First-principles data

tetragonal Hg2SeTe (#115), [001] axis strained uniaxially by -3% by Stillinger-Weber (force field) -> frequency of the lowest Γ-point optical mode (negative values denote imaginary frequencies) 58.13 cm-1
trigonal selenium (Se) (#152), biaxial ε∥ = -3%, (0001) plane by PBEsol+D3(BJ) -> frequency of the lowest Γ-point optical mode (negative values denote imaginary frequencies) 134.7 cm-1
beta-silicon nitride (#176) by PBEsol -> frequency of the lowest Γ-point optical mode (negative values denote imaginary frequencies) 174.3 cm-1, average ε∞ 4.307; vs observed: electronic permittivity = 4
Al2CO (P-6m2) by PBE -> frequency of the lowest Γ-point optical mode (negative values denote imaginary frequencies) 295.7 cm-1
hexagonal NbAl5 (#182) by r2SCAN -> frequency of the lowest Γ-point optical mode (negative values denote imaginary frequencies) 127.3 cm-1
orthorhombic LuYGa2O6 (#44), same cell size and shape as LuYAl2O6 by r2SCAN -> frequency of the lowest Γ-point optical mode (negative values denote imaginary frequencies) -37.40 cm-1, average ε∞ 4.175, directionally averaged long-wavelength refractive index 2.043
tetragonal In2AlP2Sb (#119), biaxial ε∥ = +0.75%, (001) plane by r2SCAN -> frequency of the lowest Γ-point optical mode (negative values denote imaginary frequencies) 49.43 cm-1
tetragonal MoTiN2 (#123) by PET-OMat-S (machine-learned potential) -> frequency of the lowest Γ-point optical mode (negative values denote imaginary frequencies) -287.2 cm-1
L12 Pt3Ag (#221), biaxial ε∥ = +1%, (110) plane by PBEsol -> frequency of the lowest Γ-point optical mode (negative values denote imaginary frequencies) 120.4 cm-1
VSe2, sheet, +1.6% biaxial strain in its plane by SevenNet-0 (machine-learned potential) (remark: not the ground state) -> frequency of the lowest Γ-point optical mode (negative values denote imaginary frequencies) 113.1 cm-1
monoclinic HfSn3O8 (#12), same cell size and shape as HfTi3O8 by PBE -> frequency of the lowest Γ-point optical mode (negative values denote imaginary frequencies) 85.05 cm-1
tetragonal Ba2ZrTiO6 (#99), relaxed from the Cm phase by PBE -> frequency of the lowest Γ-point optical mode (negative values denote imaginary frequencies) 82.28 cm-1, average ε∞ 5.234, directionally averaged long-wavelength refractive index 2.288, optical anisotropy Δn (ne − no) -0.101